As measured, unstrained CuGaSe2 (chalcopyrite, I-42d) has a = 5.618, c = 11.01 Å (298 K) and a density of 5.56 g/cm³. Calculations on chalcopyrite CuGaSe₂ (under biaxial strain of -0.5% in the (100) plane) with HSE06 hybrid DFT yield a c-axis lattice parameter of 11.05 angstrom, a density ρ of 5.477 g cm⁻³, an average nearest-neighbour interatomic distance of 2.427 angstrom, a minimum first-shell coordination distance d_min of Ga of 2.425 angstrom, a largest Ga–ligand distance in the first coordination shell of 2.426 angstrom and an out-of-plane strain ε⊥ for the (100) orientation of 0.562 %.
With r2SCAN meta-GGA, we obtain for Zr₂TiAu in P4/mmm (under biaxial strain of -1.6% in the (100) plane) a c-axis lattice parameter of 7.952 angstrom, a density ρ of 8.994 g cm⁻³, an average nearest-neighbour interatomic distance of 2.982 angstrom, a minimum first-shell coordination distance d_min of Au of 2.978 angstrom, a largest Au–ligand distance in the first coordination shell of 3.202 angstrom and an out-of-plane strain ε⊥ for the (100) orientation of 1.627 %.
With r2SCAN meta-GGA, we obtain for Ru3Zn in P-6m2 (+1% biaxial strain in the (10-10) plane) a c-axis lattice parameter of 8.602 angstrom, a density ρ of 11.11 g cm⁻³, an average nearest-neighbour interatomic distance of 2.628 angstrom, a minimum first-shell coordination distance d_min of Zn of 2.709 angstrom, a largest Zn–ligand distance in the first coordination shell of 2.741 angstrom and an out-of-plane strain ε⊥ for the (101̄0) orientation of -0.582 %.
Calculations on Ag₈SF₆ in R3̄ (under biaxial strain of +1.5% in the (101̄0) plane) with r2SCAN meta-GGA yield a c-axis lattice parameter of 10.04 angstrom, a density ρ of 6.989 g cm⁻³, an average nearest-neighbour interatomic distance of 2.209 angstrom, a minimum first-shell coordination distance d_min of Ag of 2.175 angstrom, a largest Ag–ligand distance in the first coordination shell of 2.299 angstrom and an out-of-plane strain ε⊥ for the (101̄0) orientation of -2.523 %.
With r2SCAN meta-GGA, we obtain for ordered Hg₀.₈Zn₀.₂S in I4̄m2 ([100] axis strained uniaxially by +1%) a c-axis lattice parameter of 29.23 angstrom, a density ρ of 6.919 g cm⁻³, an average nearest-neighbour interatomic distance of 2.504 angstrom, a minimum first-shell coordination distance d_min of Hg of 2.559 angstrom, a largest Hg–ligand distance in the first coordination shell of 2.564 angstrom and an average transverse strain of -0.356 %.
With r2SCAN meta-GGA, we obtain for CrMo₃Ru₂ in R3̄m (under biaxial strain of +2.4% in the (112̄0) plane) a c-axis lattice parameter of 12.22 angstrom, a density ρ of 9.975 g cm⁻³, an average nearest-neighbour interatomic distance of 2.632 angstrom, a minimum first-shell coordination distance d_min of Cr of 2.497 angstrom, a largest Cr–ligand distance in the first coordination shell of 2.524 angstrom and an out-of-plane strain ε⊥ for the (112̄0) orientation of -1.850 %.
Calculations on Zr2TiCu in P4/mmm (+2% biaxial strain in the (100) plane) with r2SCAN meta-GGA yield a c-axis lattice parameter of 7.961 angstrom, a density ρ of 6.366 g cm⁻³, an average nearest-neighbour interatomic distance of 2.921 angstrom, a minimum first-shell coordination distance d_min of Cu of 2.879 angstrom, a largest Cu–ligand distance in the first coordination shell of 3.160 angstrom and an out-of-plane strain ε⊥ for the (100) orientation of -1.625 %.
Experimentally, unstrained NbRh (P4/mmm) has a = 2.842, c = 3.809 Å (diffraction). Calculations on NbRh in P4/mmm (under biaxial strain of +1.6% in the (100) plane) with r2SCAN meta-GGA yield a c-axis lattice parameter of 3.912 angstrom, a density ρ of 10.20 g cm⁻³, an average nearest-neighbour interatomic distance of 2.811 angstrom, a minimum first-shell coordination distance d_min of Rh of 2.811 angstrom, a largest Rh–ligand distance in the first coordination shell of 2.895 angstrom and an out-of-plane strain ε⊥ for the (100) orientation of -1.195 %.